cubic perovskite yttrium monoaluminate in Pm-3m, No. 221 was studied in GGA-PBEsol, where its bulk modulus equals 215 GPa. In the lab, YAlO3 (GdFeO3-type perovskite, Pnma) shows a bulk modulus of 192 GPa (isothermal, from high-pressure compression).

CaSrTi2O6 in Fm-3m, No. 225 was studied in rigid-ion Morse (force field), where its bulk modulus equals 173 GPa.

cadmium diphosphate in C2/m, No. 12 was studied in GGA-PBE, where its bulk modulus equals 103 GPa.

copper in Fm-3m, No. 225 was studied in GGA-PBE, where its bulk modulus equals 140 GPa. Experimentally, it has a bulk modulus of 140 GPa (cold-drawn).

ordered Zr0.5Ti0.5N in P4/mmm, No. 123 was studied in GGA-PBEsol, where its bulk modulus equals 277 GPa.

NbWAl10 in P312 was studied in MACE-MPA-0 (machine-learned potential), where its bulk modulus equals 143 GPa.

Sb4PO4I in C2/m, No. 12 was studied in MACE-MPA-0 (machine-learned potential), where its bulk modulus equals 29 GPa.

Within SevenNet-0 (machine-learned potential), ZrGeO4 in P4/nbm is found to have a bulk modulus of 223 GPa. As measured, ZrGeO4 (I41/a) has a bulk modulus of 238 GPa (high-pressure angle-dispersive powder X-ray diffraction).

Within GGA-PBEsol, Y6InGaC2 in Fm-3m, No. 225 (cell parameters taken from Y6AlGaC2) is found to have a bulk modulus of 86 GPa.

B2CS in R3m, No. 160 was studied in GGA-PBEsol, where its bulk modulus equals 149 GPa.

ordered SnS0.5Se0.5 in R-3m, No. 166 (cell parameters taken from Ge2SSe) was studied in GGA-PBE, where its bulk modulus equals 111 GPa.

LiCaZn2 in F-43m was studied in RPBE, where its bulk modulus equals 52 GPa.